Compound	Symmetry	Case	Method	Remark	Result	lab value
ZnHgSTe	R3m, no. 160	-	HSE03	-	calculated E_gap 0.00 eV	-
Al₆CuIr	P6̄m2, no. 187	at 7.5 gigapascals	DFT (r2SCAN)	-	lattice parameter a 4.223 Å; unit-cell parameter c 7.481 Å; density ρ 6.003 g/cm^3; nearest-neighbor distance averaged over all atoms 2.444 Å; shortest bond length from Al to its first coordination sphere 2.436 Å; maximum first-shell bond length around aluminum 2.765 Å	-
SnAuYMg	F4̄3m, no. 216	-	PW91	doubtful: it includes the strain energy of another functional's geometry	ΔEf -0.63 eV per atom	-
GaN	-	-	GFN1-xTB (tight binding)	-	single-crystal elastic constant C44 42.48 GPa; Poisson's ratio (Hill) 0.271; HV (empirical estimate) 7.991 GPa; longitudinal sound speed in the polycrystalline material 5.600 km s⁻¹; transverse sound velocity vt of the polycrystalline aggregate 3.141 km s⁻¹; Debye temperature from elastic constants 443.1 K	C44 105 GPa (wurtzite, single crystal, bulk), Poisson's ratio 0.255 (isotropic average of measured elastic constants), nanoindentation hardness 15.5 GPa (wurtzite, 300 K), longitudinal speed of sound 8 km/s (wurtzite), transverse speed of sound 4.44 km/s (from the single-crystal elastic constants), Debye temperature 600 K (298 K)
MoWS₆	P4/mmm, no. 123	-	revPBE	-	electronic density of states near the Fermi level (within about 0.2 eV) 0.678 states/eV per atom	-
HfZrSr₂O₆	Amm2, no. 38	at 6 gigapascals	HSE06@PBE	-	calculated E_gap 5.43 eV	-
RuNiCo2	P4/mmm	-	DFT-PBEsol	-	Drude ħω_p (c-axis component) 6.165 eV; direction-averaged ρλ 4.839 10⁻¹⁶ Ω m²; bulk resistivity × MFP, basal plane 4.843 10⁻¹⁶ Ω m²; product of resistivity and electron mean free path along the c direction 4.831 10⁻¹⁶ Ω m²	-
TiHfSr₂O₆	P4/mmm, no. 123	uniaxial [001] strain of +2.4%	MACE-MPA-0+D3(BJ) (machine-learned potential)	-	E_strained − E_unstrained 6.565 meV/atom; uniaxial stress (tension positive) 6.533 GPa	-